DFT results

| compound | space group | functional | average volume per atom [A^3/atom] | experiment |
|---|---|---|---|---|
| Ni9 Sn2 Ti1 | #123 | r²SCAN | 12.2 | - |
| Au2 Mg5 Pt1 | #55 | r²SCAN | 17.9 | - |
| Ag8 In2 Sc1 | #12 | r²SCAN | 18.4 | - |
| RbLiSO4 | P21/c | r²SCAN | 15.0 | volume = 15.06 Å³/atom (diffraction) |
| C₁₅H₁₀BF₂NO | #2 | r2SCAN+rVV10 | 9.1 | - |
| KCmTe₂ | #166 | r2SCAN+rVV10 | 36.1 | - |
| Sc6ZnIn3 | P21/m | r²SCAN | 22.0 | - |
| Al1 La1 Mg1 | #186 | r²SCAN | 27.2 | - |
| K2AgNbO4 | I-4 | r²SCAN | 17.9 | - |
| Li1 Si1 | #88 | r²SCAN | 15.6 | volume = 15.70 Å³/atom (293 K, diffraction) |
| Ag15 Al1 Mg4 | #123 | r²SCAN | 17.3 | - |
| Cl1 Cu2 H3 O3 | #11 | r2SCAN+U+rVV10 | 10.7 | volume = 10.92 Å³/atom (diffraction) |